First-principles data

| Formula | Space group | System | Theory | Remark | Result | experiment |
|---|---|---|---|---|---|---|
| TiTaNb3Ru5 | Pm, #6 | - | DFT (PBE) | doubtful: the average over energy may be far from the value at the Fermi level itself, and can even change the other way | D(E) averaged from about 0.4 eV below to about 0.4 eV above E_F 0.659 states/eV per atom | - |
| SrPtAs | P63/mmc | Ca substituting for Sr, 25% Ca | TPSS | doubtful | D(E) averaged from about 0.4 eV below to about 0.4 eV above E_F 0.530 states/eV per atom | - |
| KWN2F | Pmmm, #47 | O incorporated on the F sublattice, substitution level 1/6 | vdW-DF-cx | - | D(E) averaged from about 0.4 eV below to about 0.4 eV above E_F 0.266 states/eV per atom | - |
| diniobium carbide | P-3m1, #164 | at a (0001) biaxial strain of -1% | revPBE | - | D(E) averaged from about 0.4 eV below to about 0.4 eV above E_F 0.479 states/eV per atom | - |
| ordered Si0.125Ge0.875 | R3, #146 | - | LAK | - | D(E) averaged from about 0.4 eV below to about 0.4 eV above E_F 0.054 states/eV per atom | - |
| MnFe3 | P-6m2, #187 | - | r2SCAN meta-GGA | - | D(E) averaged from about 0.4 eV below to about 0.4 eV above E_F 1.173 states/eV per atom | - |
| PtSeTe | P3m1, #156 | - | r2SCAN meta-GGA | - | D(E) averaged from about 0.4 eV below to about 0.4 eV above E_F 0.259 states/eV per atom | - |
| Co2B | I4/mcm | - | DFT (PBE) | - | D(E) averaged from about 0.4 eV below to about 0.4 eV above E_F 1.036 states/eV per atom; spin polarisation near the Fermi level -51.59 %; largest local magnetic moment (spin contribution) 1.099 μ_B | ordered moment 0.764 μB (for Co, saturation magnetization) |
| ordered Mg1.5Zn0.5In | P-62m, #189 | neutral H interstitial, supercell of 36 atoms | RPBE | - | D(E) averaged from about 0.4 eV below to about 0.4 eV above E_F 0.404 states/eV per atom | - |
| ZrTa2C3 | P-3m1 | - | optB86b-vdW | - | D(E) averaged from about 0.4 eV below to about 0.4 eV above E_F 0.303 states/eV per atom | - |
| L12 Pt3Zn | Pm-3m | Pd substituting for Pt, 1 in 24 | DFT (PBEsol) | - | D(E) averaged from about 0.4 eV below to about 0.4 eV above E_F 0.759 states/eV per atom | - |
| A15 trichromium silicide | - | - | DFT (PBEsol) | - | D(E) averaged from about 0.4 eV below to about 0.4 eV above E_F 0.707 states/eV per atom | - |
| Pd5InP | P4/mmm, #123 | - | r2SCAN meta-GGA | - | D(E) averaged from about 0.4 eV below to about 0.4 eV above E_F 0.196 states/eV per atom | - |
| Na2CdPb | F-43m, #216 | neutral vacancy on the Pb sublattice, supercell of 32 atoms | r2SCAN meta-GGA | - | D(E) averaged from about 0.4 eV below to about 0.4 eV above E_F 0.196 states/eV per atom | - |
| ReFe3 | P6_3/mmc, #194 | Cd incorporated on the Re sublattice, Cd doping level: 16.7% | rVV10 | - | D(E) averaged from about 0.4 eV below to about 0.4 eV above E_F 1.214 states/eV per atom; spin polarisation near the Fermi level -13.40 %; cell spin magnetic moment 8.794 μ_B; largest local magnetic moment (spin contribution) 1.009 μ_B | - |
| TaNb2CN2 | Immm, #71 | neutral Ta-on-Nb antisite, supercell of 30 atoms | DFT (PBE) | doubtful: the cells may differ in a second way, such as a distortion that only some of them made, so their differences needn't come from the stated change | D(E) averaged from about 0.4 eV below to about 0.4 eV above E_F 0.403 states/eV per atom | - |
| CrB-type nickel monoboride | - | neutral vacancy on the Ni sublattice, supercell of 24 atoms | rev-vdW-DF2 | - | D(E) averaged from about 0.4 eV below to about 0.4 eV above E_F 0.318 states/eV per atom | - |
| WMo3Ge4Si4 | P4mm | neutral Si vacancy (next to 4 Ge, 5 Mo and 1 Si), 24-atom cell | r2SCAN meta-GGA | - | D(E) averaged from about 0.4 eV below to about 0.4 eV above E_F 0.382 states/eV per atom | - |
| NbMo3C2N2 | P3m1, #156 | at a (0001) biaxial strain of +1.2% | DFT (PBE) | - | D(E) averaged from about 0.4 eV below to about 0.4 eV above E_F 0.314 states/eV per atom | - |
| Co2Al5 | P6_3/mmc, #194 | neutral vacancy on the Co sublattice (12-fold site), supercell of 28 atoms | rev-vdW-DF2 | - | D(E) averaged from about 0.4 eV below to about 0.4 eV above E_F 0.308 states/eV per atom | - |
| NiRu | P4/mmm, #123 | - | r2SCAN meta-GGA | - | D(E) averaged from about 0.4 eV below to about 0.4 eV above E_F 1.250 states/eV per atom | - |
| WP | P-6m2 | neutral P interstitial, 36-atom cell | DFT (PBE) | - | D(E) averaged from about 0.4 eV below to about 0.4 eV above E_F 0.407 states/eV per atom | - |
| HfTa2C3 | P2/m, #10 | Si incorporated on the C sublattice (site 2 of 4), Si doping level: 16.7% | DFT (PBEsol) | - | D(E) averaged from about 0.4 eV below to about 0.4 eV above E_F 0.303 states/eV per atom | - |
| RuCo2NiSi8 | Cmmm, #65 | - | DFT (PBEsol) | - | D(E) averaged from about 0.4 eV below to about 0.4 eV above E_F 0.334 states/eV per atom | - |
| rocksalt indium nitride | - | - | DFT (PBEsol) | doubtful | D(E) averaged from about 0.4 eV below to about 0.4 eV above E_F 0.044 states/eV per atom | - |
| Ta2NbWO8 | Pmmm | - | rSCAN | - | D(E) averaged from about 0.4 eV below to about 0.4 eV above E_F 0.401 states/eV per atom | - |
| MnFeCo3Ni3 | P4mm, #99 | Pd incorporated on the Ni sublattice (next to 4 Co, 4 Fe and 4 Ni), Pd doping level: 8.33% | DFT (PBEsol) | - | D(E) averaged from about 0.4 eV below to about 0.4 eV above E_F 1.241 states/eV per atom; spin polarisation near the Fermi level -3.81 %; cell spin magnetic moment 43.21 μ_B; largest local magnetic moment (spin contribution) 2.694 μ_B | - |
| L12 AuAg3 | - | - | DFT-LDA | - | D(E) averaged from about 0.4 eV below to about 0.4 eV above E_F 0.266 states/eV per atom | - |
| Pt4S3Se5 | P3m1 | I substituting for S (site 1 of 3), 1 in 9 | rev-vdW-DF2 | - | D(E) averaged from about 0.4 eV below to about 0.4 eV above E_F 0.314 states/eV per atom | - |
| RuNiSi4 | P4/mmm, #123 | Ag incorporated on the Ru sublattice, substitution level 1/4 | DFT-LDA | - | D(E) averaged from about 0.4 eV below to about 0.4 eV above E_F 0.282 states/eV per atom | - |
| B5N3As2 | R3m, #160 | - | DFT (PBE) | - | D(E) averaged from about 0.4 eV below to about 0.4 eV above E_F 0.077 states/eV per atom | - |
| D03-ordered triiron aluminide | - | neutral vacancy on the Fe sublattice (next to 8 Fe), supercell of 32 atoms | DFT (PBE) | - | D(E) averaged from about 0.4 eV below to about 0.4 eV above E_F 0.883 states/eV per atom; spin polarisation near the Fermi level -38.76 %; cell spin magnetic moment 46.92 μ_B; largest local magnetic moment (spin contribution) 2.464 μ_B | - |